Calculated properties

Ca1 Mo2 O4 (#141)
functional: r2SCAN+U
maximum on-site magnetic moment: 1.72 μB
magnetization: 0.00 T
ferromagnetic stabilization energy relative to the lowest competing magnetic order: -116.2 meV per magnetic atom

KAuO2 (Immm), temperature: 300
functional: Boltzmann equation in PET-MAD, on a structure that the potential relaxed and DFT didn't
mean lattice thermal conductivity κ_L at 300 K (BTE, machine learning potential): 3.98 W/m-K
maximum directional lattice thermal conductivity κ_lat at T = 300 K (BTE with MLIP force constants): 9.17 W/m-K
κ_L along the lowest-κ direction at 300 K (MLIP, BTE): 0.84 W/m-K
max-to-min anisotropy ratio of the phonon thermal conductivity at 300 K from BTE calculations with a machine-learned force field: 10.87
MLIP-BTE average κ_lat at 300 K with no isotope scattering: 4.00 W/m-K
mean ratio of phonon linewidth to phonon frequency at 300 K from the Boltzmann equation with MLIP force constants: 3.7 %

Ag5 Se3 Tl1 (#63)
functional: DFT-PBE
formation energy: -0.12 eV atom⁻¹

Ge1 O6 Pd1 Te1 (#5)
functional: DFT-r2SCAN
calculated band gap E_g: 0.33 eV

Mn1 Pd1 Te1 (#216)
functional: DFT-r2SCAN
formation energy: -0.46 eV atom⁻¹

Li1 O4 Re1 (#160)
functional: DFT-PBE
atomic volume: 24.4 A^3/atom
expt.: Li1 O4 Re1 (P-1): volume 14.47 Å³/atom (diffraction)

Cl6 Co1 Na1 Ru1 (#149)
functional: r2SCAN+U+rVV10
ρ: 3.32 g/cm^3
energy above the lowest-energy combination of other phases: 19 meV per atom

LiPd3NbTe4 (P-43m)
functional: DFT-PBE
ρ: 6.35 g/cm^3
energy above the lowest-energy combination of other phases: 79 meV per atom
atomisation energy per atom: 3.70 eV atom⁻¹
N(E_F): 1.40 per eV per atom